DFT results

S1 Se9 Ti5 (#156), keeping the Hf5SSe9 lattice | r2SCAN+D3(BJ) | calculated smallest direct gap 0.224 eV
TiGeO4 (I-4), -0.75% biaxial strain in the (001) plane | HSE06 hybrid DFT | calculated smallest direct gap 6.399 eV
S6 Se1 Te1 W4 (#6) | B1WC | calculated smallest direct gap 1.857 eV
hexagonal La2O2S, +1.5% biaxial strain parallel to (0001) | B3PW91 | calculated smallest direct gap 5.003 eV
Cl4 Ge1 Li2 (#139) | HSE06 hybrid DFT | calculated smallest direct gap 1.957 eV | hole mass (harmonic mean over directions) 0.185 m_e
C23H25NO4 (#2), at 2 GPa | rVV10 (remark: doubtful: the cell isn't fully relaxed) | calculated smallest direct gap 1.746 eV
Pb8 S5 Se1 Te2 (#10), +1.5% strain applied along the [001] axis | HSE06 hybrid DFT | calculated smallest direct gap 0.671 eV | energy relative to the unstrained cell 0.500 meV/atom | uniaxial stress, positive in tension 0.793 GPa
silver aluminum gallium selenide (Ag4AlGa3Se8) (#5), keeping the Ag4AlGa3S8 lattice | N12-SX (remark: doubtful: the cells may differ in a second way, such as a distortion that only some of them made, so their differences needn't come from the stated change) | calculated smallest direct gap 2.078 eV
Hf3 O8 Si1 (#121) | AM05 | calculated smallest direct gap 4.715 eV
orthorhombic BaSi2 (Pnma) | rMS-RPBEl | calculated smallest direct gap 1.174 eV; vs experimental value: BaSi2 (Pnma): smallest direct gap = 1.39 eV (film, 500 nm, 295 K, direct absorption edge from photocurrent spectrum)
Ba1 Ga2 Ge1 O6 (#148) | DFT (PBEsol) | calculated smallest direct gap 3.722 eV
O2 Si1 (#14), -1.5% biaxial strain parallel to (100) | DD-RSH-CAM | calculated smallest direct gap 10.96 eV; vs experimental value: unstrained O2 Si1 (P42/mnm): optical gap = 8.75 eV (single crystal, 290 K, optical absorption threshold)
SiCl4 (I-43m), at 1 GPa | QSGW | calculated smallest direct gap 10.50 eV
magnesium copper aluminum telluride (Mg2CuAlTe4) (#121) | DD-r2SCANH | calculated smallest direct gap 2.728 eV
LaScAl2O6 (P4/mmm) | HSE06 hybrid DFT | calculated smallest direct gap 4.080 eV
ZnGaAsS (R3m), +0.8% biaxial strain in the (0001) plane | WC | calculated smallest direct gap 0.774 eV
stannite-type Cu2ZnGeSe4, -1% biaxial strain parallel to (100) | HSE06 hybrid DFT | calculated smallest direct gap 0.868 eV | energy relative to the unstrained cell 1.117 meV/atom | mean in-plane stress, positive in tension -0.815 GPa; vs experimental value: unstrained Cu2ZnGeSe4 (I-4): band gap = 1.38 eV (powder, diffuse reflectance)
O6 Pb1 Te1 Ti1 (#188) | DSH | calculated smallest direct gap 3.805 eV
cubic Mg2Ge, -1% strain applied along the [001] axis | HSE06 hybrid DFT | calculated smallest direct gap 1.783 eV | median energy of the optical transitions 3.474 eV | energy relative to the unstrained cell 0.801 meV/atom | uniaxial stress, positive in tension -1.097 GPa; vs experimental value: unstrained Mg2Ge (Fm-3m): smallest direct gap = 1.64 eV
perovskite BaSnO3 | HSE06 hybrid DFT | calculated smallest direct gap 2.944 eV; vs experimental value: smallest direct gap = 3.5 eV (single crystal, onset of direct absorption, approximate, ellipsometry)
Al2 Ca3 S5 Se1 (#146) | DFT (PBEsol) | calculated smallest direct gap 2.019 eV
barium lithium phosphide (BaLi4P2) (#166) | DFT (PBEsol) | calculated smallest direct gap 1.279 eV
Hg1 O8 S2 Sr1 (#148) | DD-r2SCANH | calculated smallest direct gap 6.691 eV
strontium hafnium oxide (Sr4Hf4O11) (#38) | HSE06 hybrid DFT | calculated smallest direct gap 1.765 eV | median energy of the optical transitions 8.373 eV